Heusler FeCo₂Ge (Fm3̄m) | DFT-PBEsol | largest atom-resolved magnetic moment: 2.76 Bohr magnetons | Js: 1.41 T | magnitude of the spin polarisation P at the Fermi energy: 58 % | lowest energy among non-FM spin configurations, referenced to FM: 76 meV per magnetic atom [experiment: saturation moment per atom = 1.525 μB (polycrystal, magnetometry)]
tetragonal TaNiO₄ (I4₁md) | r2SCAN+U | largest atom-resolved magnetic moment: 1.17 Bohr magnetons | Js: 0.18 T | lowest energy among non-FM spin configurations, referenced to FM: 38 meV per magnetic atom
orthorhombic manganese uranate (Cmmm) | DFT-HSE06 (remark: the magnetic order is undecided) | largest atom-resolved magnetic moment: 4.18 Bohr magnetons | Js: 0.74 T | lowest energy among non-FM spin configurations, referenced to FM: 0.0 meV per magnetic atom
cubic MoBaO₃ | DFT-r2SCAN | largest atom-resolved magnetic moment: 0.82 Bohr magnetons | Js: 0.00 T | magnitude of the spin polarisation P at the Fermi energy: 0.00 % | lowest energy among non-FM spin configurations, referenced to FM: -112 meV per magnetic atom